Computed values

[PBEsol] ordered NbS1.5Te0.5, two-dimensional structure, uniaxially strained by -1.6% along a shortest lattice vector: computed band gap = 0.00 eV
[LDA] alpha-KrF2: computed band gap = 3.19 eV
[PBEsol] Na2BaSrB2O6 (space group C2/m), C2/m configuration, 60% heteroatomic pairs: computed band gap = 3.78 eV
[GW (G0W0 from r²SCAN)] ordered Ta1.5Nb0.5O5 (space group Cm), -0.8% (001) biaxial strain: computed band gap = 3.50 eV
[r²SCAN+rVV10] Au2Ag2Ga (space group P4/mbm), uniaxially strained by -3% along [110], zero transverse strain: computed band gap = 0.00 eV
[mBEEF] delafossite ScAgO2 (space group R-3m): computed band gap = 2.56 eV; vs measured: optical gap = 3.8 eV (powder, diffuse reflectance)
[LDA (VWN)] L12 PtCu3, -3% strain applied along the [110] axis: computed band gap = 0.00 eV; vs measured: unstrained PtCu3 (ordered L1_2, Pm-3m): band gap = 0 eV (metallic, no gap)
[r2SCAN] MgPb3S2SeTe (space group I4mm), +0.8% strain applied along the [110] axis: computed band gap = 0.91 eV
[PBEsol+DMFT] ErNiO2 (space group R-3m) (remark: not the ground state; 4f levels left out): computed band gap = 2.23 eV
[PBEsol] Mo3Al2C (space group P4132), -1.5% biaxial strain in the (110) plane: computed band gap = 0.00 eV; vs measured: unstrained Mo3Al2C (β-Mn type, P4332): band gap = 0 eV (a metal, no gap)
[TASK] La2Ir4GaPb3 (space group P-4m2): computed band gap = 0.00 eV
[HSE06] TiV2Mo (space group Immm), keeping the TiV2Cr lattice: computed band gap = 0.00 eV